Simulation summary

manganese sulfide in R-3m, Ag-on-Mn substitution, on 1 of 14 sublattice sites by PBEsol -> lattice constant a 3.575 Å, lattice constant c 8.695 Å, mean distance from the doped site to its 6 nearest neighbours 2.632 Å, change in volume per atom 0.645 %
Cd5Sn in R32 by PBEsol -> lattice constant a 5.325 Å, lattice constant c 16.36 Å
Mg2Zn3O5 in R-3m, Ag substituting for Mg, 1 in 8 by r2SCAN -> lattice constant a 3.022 Å, lattice constant c 36.89 Å, mean distance from the doped site to its 6 nearest neighbours 2.251 Å, change in volume per atom 1.843 %
tantalum diarsenide in C2/m by PBEsol -> lattice constant a 9.345 Å, lattice constant b 3.373 Å, lattice constant c 7.755 Å, β of the conventional cell 119.7 ° [measured: a = 9.338, b = 3.385, c = 7.757 Å (monoclinic NbAs2-type, single crystal, 300 K, single-crystal X-ray diffraction, on the paper's own axes)]
Al2PAs in P-4m2, O-on-P substitution, on 1 of 8 sublattice sites by PBE -> lattice constant a 3.934 Å, lattice constant c 5.537 Å, mean distance from the doped site to its 4 nearest neighbours 2.097 Å, change in volume per atom -3.297 %
SnSi2O6 in C2, In-on-Sn substitution, on 1 of 4 sublattice sites by PBEsol -> lattice constant a 9.284 Å, lattice constant b 4.874 Å, lattice constant c 5.703 Å, mean distance from the doped site to its 4 nearest neighbours 2.025 Å, change in volume per atom 1.267 %
In2AlP2Sb in Imm2 by PBEsol -> lattice constant a 4.191 Å, lattice constant b 4.233 Å, lattice constant c 17.87 Å
L10 titanium aluminide by PBE -> lattice constant a 2.826 Å, lattice constant c 4.066 Å, density 3.828 g/cm³, mean distance to the nearest neighbour 2.826 Å, shortest distance between two atoms 2.826 Å [measured: TiAl (L1_0, P4/mmm): density = 3.89 g/cm³; TiAl (tetragonal P4/mmm): a = 2.826, c = 4.074 Å (phase in multiphase Dy-doped Ti-Al alloy, XRD Rietveld refinement)]
Al4As3F3 in Cm by PBE -> lattice constant a 13.39 Å, lattice constant b 3.966 Å, lattice constant c 7.020 Å, density 3.471 g/cm³, mean distance to the nearest neighbour 2.072 Å, β of the conventional cell 90.84 °
InAlPSb in Cm, with +2.25% equibiaxial strain parallel to (11-20) in the ordered crystal's frame by PBEsol -> lattice constant a 7.523 Å, lattice constant b 4.187 Å, lattice constant c 7.124 Å
FeCoMnNi in P4mm by PBE -> lattice constant a 2.888 Å, lattice constant c 5.704 Å, density 7.973 g/cm³, mean distance to the nearest neighbour 2.475 Å, shortest distance between two atoms 2.451 Å
Li2NbOsO6 in R3 by LDA -> lattice constant a 5.059 Å, lattice constant c 13.50 Å